Rh3Cu5 in R-3m, rhombohedral, neutral Rh-on-Cu antisite defect (site 2 of 3), 32-atom cell | HSEsol | electronic density of states near the Fermi level (within about 0.4 eV) 0.640 states/eV per atom
YAuSi in P63mc | optB88-vdW (remark: doubtful: it relaxed to a cell whose proportions differ from the given one's by over 8%) | formation enthalpy -0.83 eV atom⁻¹
NiCu, (001) film, about 12 Å thick, with Ag for the outermost Cu | PBEsol+DMFT | maximum dynamically screened moment of a d shell in the paramagnetic state 0.687 μ_B | largest instantaneous d-electron local moment 1.013 μ_B | effective mass enhancement 3.609
cobalt distannide (CoSn2) in I4/mcm, tetragonal | BEEF-vdW | V/N 18.8 Å^3/atom [experimental value: volume 18.42 Å³/atom (diffraction)]